RuB2-type OsB2
functional: revPBE
aggregate shear modulus: 165 GPa
isotropic Young's modulus: 420 GPa
isotropic Poisson ratio ν: 0.270
C11: 525 GPa
C12: 172 GPa
C13: 122 GPa
lab value: Young's modulus 410 GPa (polycrystal, nanoindentation)

MnPt in P4/mmm
functional: DFT-r2SCAN
volume per atom: 15 Å³/atom
lab value: volume 13.79 Å³/atom (diffraction)

Cu3Au-type HfRh3
functional: vdW-DF2
net magnetic moment μ: 0.0 μB/atom

cubic Cu12 S13 Sb4 in I-43m
functional: vdW-DF-cx
volume per atom: 18 Å³/atom
lab value: volume 19.00 Å³/atom (295 K, diffraction)

rock-salt HfN in Fm-3m
functional: revPBE
C33: 547 GPa
C44: 112 GPa
C66: 112 GPa
lab value: C44 150 GPa (295 K, neutron scattering)

α-MnSO4
functional: DFT-PBEsol
Mn spin moment: 4.07 μB
lab value: ordered moment 4.8 μB (for Mn, at 4.2 K, by neutron diffraction, on a polycrystal)

KH3Se2O6 in Pbcn
functional: SCAN
volume per atom: 13 Å³/atom

orthorhombic Br1 O1 Ti1 in Pmmn
functional: revPBE+D3
unit-cell edge length a: 3.341 Å
b: 4.005 Å
lattice parameter c: 7.755 Å
lab value: a = 3.487, b = 3.787, c = 8.529 Å (diffraction, on the paper's own axes)

paraelectric CsH2PO4
functional: r2SCAN0
calculated band-gap energy: 8.2 eV

cubic Lu2 O3 in Ia-3
functional: r2SCANh
calculated band-gap energy: 5.0 eV
lab value: band gap 5.5 eV (optical edge)

orthorhombic Ga1 Pd2 in Pnma
functional: vdW-DF3-opt2
formation energy: -0.6 eV atom⁻¹
lab value: formation enthalpy -193 kJ/mol (give or take 0.021, by high-temperature direct synthesis calorimetry)

cubic Fe4 La1 Sb12 in Im-3
functional: DFT-PBE
net magnetic moment μ: 0.1 μB/atom

hexagonal Gd1 Ru2 in P6_3/mmc
functional: BEEF-vdW, with its ensemble's spread
formation energy: -0.3 eV atom⁻¹
lab value: formation enthalpy -65.1 kJ/mol (powder, direct synthesis calorimetry)

alpha-KHF2 in I4/mcm
functional: PET-OMat (a learned potential that was trained on PBE), at its own relaxed structure and not DFT's
formation energy: -2.3 eV atom⁻¹
lab value: formation enthalpy -927.8 kJ/mol, or -2.404 eV/atom (298.15 K, evaluated thermochemical table)

Cs2HgSn3Se8 in P212121
functional: DFT-r2SCAN
unit-cell edge length a: 8.060 Å
b: 13.096 Å
lattice parameter c: 18.777 Å
lab value: a = 7.92, b = 12.666, c = 18.538 Å (293 K, diffraction, on the paper's own axes)

orthorhombic Ag8GeS6
functional: AM05
remark: it relaxed far from the starting structure
unit-cell edge length a: 14.932 Å
b: 7.464 Å
lattice parameter c: 10.480 Å
lab value: a = 15.147, b = 7.469, c = 10.584 Å (powder X-ray diffraction, on the paper's own axes)

hedenbergite (CaFeSi2O6)
functional: B3LYP
volume per atom: 12 Å³/atom
lab value: volume 11.35 Å³/atom (diffraction)

orthorhombic ZnGeN2 in Pna2_1
functional: DFT (LDA)
volume per atom: 11 Å³/atom
lab value: volume 11.40 Å³/atom (diffraction)

orthorhombic Cs2 Cu1 Nb1 Se4 in Fddd
functional: r2SCAN+D3
volume per atom: 33 Å³/atom
lab value: volume 33.39 Å³/atom (293 K, diffraction)

rutile OsO2
functional: r2SCAN+D4
volume per atom: 11 Å³/atom
lab value: volume 10.75 Å³/atom (diffraction)

Rh in Fm-3m
functional: B3LYP
compression modulus: 249 GPa
lab value: bulk modulus 270.4 GPa (298 K, isothermal)

Li2O in Fm-3m
functional: PBE+D3
C33: 220 GPa
C44: 68.2 GPa
C66: 68.2 GPa
lab value: C44 59 GPa (300 K, inelastic neutron scattering)

monoclinic Ba1 N6 in P2_1/m
functional: PBE0
formation energy: -0.1 eV atom⁻¹
lab value: formation enthalpy -22.2 kJ/mol, or -0.0329 eV/atom (298 K)

cubic Li1 P1 Zn1 in F-43m
functional: revPBE+D3
formation energy: -0.6 eV atom⁻¹